{"formula": "HfSi3C2Ge2", "sg": "R3m", "xc": "DFT-PBEsol", "volume per atom [Å3/atom]": 14.8}
{"formula": "Mo2 N7 W5", "sg": "P-6m2", "case": "at p = 6 GPa", "xc": "DFT (r2SCAN)", "volume strain εV [%]": -1.525}
{"formula": "Mg4Sn2SiGeN8", "sg": "P1", "xc": "GLLB-SC", "effective mass of electrons [m0]": 0.27}
{"formula": "N2 Ti1 Zr1", "sg": "R-3m", "xc": "DFT-PBE", "volume per atom [Å3/atom]": 10.9}
{"formula": "Hf1 P2 S6", "sg": "Fdd2", "xc": "DFT (r2SCAN)", "ΔHf [eV per atom]": -0.83}
{"formula": "Ge3 Si2 Sn1", "sg": "I-4m2", "case": "+3% biaxial strain parallel to (001)", "xc": "DFT-PBE", "mean in-plane stress (negative in compression) [GPa]": 3.086}
{"formula": "O6 Sr2 Ta1 Ti1", "sg": "P4/mmm", "case": "sheared by +1.5% between the [110] and [001] axes", "xc": "DFT-PBE", "DOS within ~0.2 eV of EF [states/eV per atom]": 0.221, "strain energy Es [meV per atom]": 0.739, "shear stress τ [GPa]": 1.230}
{"formula": "Cu1 Mn1 O2", "sg": "P-1", "case": "+2.4% biaxial strain parallel to (100)", "xc": "DFT-PBE", "largest atomic spin magnetic moment [μ_B]": 3.447, "expt.": "unstrained Cu1 Mn1 O2 (triclinic, magnetically ordered, P-1): ordered moment 3.05 μB (powder, for Mn, earlier neutron diffraction)"}
{"formula": "1T-HfSe2", "sg": "P-3m1", "case": "-0.5% uniaxial strain along [11-20]", "xc": "PBE+D3(BJ)", "strain energy Es [meV per atom]": 0.302, "stress along the uniaxial loading direction (positive for tension) [GPa]": -0.577}
{"formula": "Co1 Ni2 Pd1", "sg": "F-43m", "xc": "DFT (r2SCAN)", "magnetization M [μB per atom]": 0.91}
{"formula": "Cr1 Ir1 Si1", "sg": "Pnma", "xc": "DFT-PBE", "magnetization M [μB per atom]": 0.00}
{"formula": "F3 P1 Y2", "sg": "Cmmm", "case": "at p = 2 GPa", "xc": "PET-MAD-S 1.6 (machine-learned potential)", "volume per atom [Å3/atom]": 23.3}